Y$_{3}$NiCu$_{2}$Al$_{3}$ (P$\bar{6}$2m)
functional: DFT-r2SCAN
unit-cell edge length a: 6.972 Å
lattice parameter c: 4.012 Å
ρ$_{calc}$: 5.246 g/cm3
average nearest-neighbour interatomic distance: 2.709 Å
closest atom–atom distance: 2.562 Å

ordered RuGe$_{0.25}$Si$_{0.75}$ (1 1 0) surface (P4/mmm), 4.1 Å film
functional: PET-OMat-S (machine-learned potential)
specific surface energy: 1.64 J/m²

scheelite-type CaMoO4 (I41/a), S substituting for O, 1 in 16
functional: evGW@r2SCAN
calculated width of the largest electronic gap close to E$_{F}$: 5.064 eV
calculated gap between the highest occupied and lowest unoccupied levels: 5.064 eV
experimental value: undoped CaMoO4 (I41/a): band gap = 3.87 eV (powder, optical band gap)

ordered Ir$_{3}$Te$_{7.5}$Se$_{0.5}$ (R$\bar{3}$), close pair
functional: DFT-PBEsol
density of states within about 0.4 eV of the Fermi energy: 0.328 states/eV per atom
pair interaction energy (negative = attractive): 0.060 eV